DFT results

r²SCAN predicts that FrCu3S2 (space group P-3m1) has a mean atomic volume of 28.3 A^3/atom.
LDA gives Pb2S2SnTe (space group P-3m1) a mean atomic volume of 26.4 A^3/atom.
r²SCAN gives H2KLiPd (space group I4mm) a mean atomic volume of 16.3 A^3/atom.
GGA-PBEsol gives delta1-molybdenum mononitride a mean atomic volume of 9.9 A^3/atom. In experiments on MoN (P63mc), the volume is 10.01 Å³/atom (diffraction).